According to Boltzmann equation in r²SCAN, chalcopyrite copper gallium ditelluride (No. 122) has a share of the lattice thermal conductivity that is tunnelling between modes at 300 K by the Boltzmann equation in r2SCAN of 1.23 %, a ratio of the best direction's lattice thermal conductivity to the worst's at 300 K by the Boltzmann equation in r2SCAN of 1.01, a lattice thermal conductivity in its worst direction at 300 K by the Boltzmann equation in r2SCAN of 11.82 W/(m K), a mean width of the phonons, as a share of their frequency, at 300 K by the Boltzmann equation in r2SCAN of 1.00 % and a mean lattice thermal conductivity in r2SCAN at 300 K of 11.85 W/(m K). Experimentally, it has a thermal conductivity of 8 W/(m K) (polycrystal, 295 K, laser flash with Dulong-Petit heat capacity).

According to DFT-r2SCAN, Sc8ZrN6 (No. 148) has a formation energy of -1.7 eV/atom.